First-principles data

formula	symmetry	system	theory	result	experiment
CsCl-type ScPt(110) surface	-	13.8 Å thin film	DFT-r2SCAN	mean nearest-neighbor separation 2.776 Å; film thickness measured between the outermost atomic centers 11.67 Å; shortest interatomic distance 2.678 Å	-
ZrS<sub>3</sub> (zirconium trisulphide)	P2<sub>1</sub>/m, no. 11	isolated sheet, 1 monolayer	HSE06+D3	theoretical E<sub>gap</sub> 2.03 eV	bulk ZrS3 (P21/m): band gap = 2.0 eV (roughly, at an unstated temperature)
Ca3CoMnO6	R-3c	-	PET-OMat-S+D3(BJ) (machine-learned potential)	V/N 11.6 Å^3/atom	volume = 11.58 Å³/atom (diffraction)
Cu2HgSnS4	I-42m	Ge substituting for Cu, 1 in 8	r2SCAN+D3(BJ)-ATM	theoretical gap between the highest occupied and lowest unoccupied levels 0.000 eV	-